{"compound": "WC-type ZrS", "space_group": "P-6m2", "system": "+1% biaxial strain in the (10-10) plane", "method": "GFN1-xTB (tight binding)", "minimum optical phonon frequency ω_min at the Γ point (imaginary modes negative) [1/cm]": 164.8}
{"compound": "Cd₄SeTe₃", "space_group": "No. 65", "method": "WC", "cell volume per atom [Å^3/atom]": 26}
{"compound": "LiC₂S₂", "space_group": "No. 12", "method": "PBEsol", "cell volume per atom [Å^3/atom]": 18}
{"compound": "NiZrGe half-Heusler", "method": "LDA", "cell volume per atom [Å^3/atom]": 16}
{"compound": "SnSe2O6", "space_group": "P21/c", "system": "-2.4% biaxial strain in the (100) plane", "method": "SevenNet-l3i5 (machine-learned potential)", "strain energy [meV/atom]": 2.482, "mean in-plane stress σ∥ (positive = tensile) [GPa]": -1.042}
{"compound": "La₂O₂Te (lanthanum oxytelluride)", "space_group": "No. 139", "system": "uniaxially strained by +2.25% along [110]", "lab value": "unstrained La2O2Te (I4/mmm): volume = 22.26 Å³/atom (diffraction)", "method": "PET-OMat-S (machine-learned potential)", "cell volume per atom [Å^3/atom]": 23}
{"compound": "ZnTe (zinc telluride)", "space_group": "No. 181", "system": "uniaxially strained by +1.5% along [0001]", "method": "Stillinger-Weber (force field)", "remark": "doubtful: it relaxed to a cell whose proportions differ from the given one's by over 8%", "minimum optical phonon frequency ω_min at the Γ point (imaginary modes negative) [1/cm]": 55.00}
{"compound": "ScHgGaAl", "space_group": "Pmmm", "method": "HISS", "calculated bandgap energy [eV]": 0.0}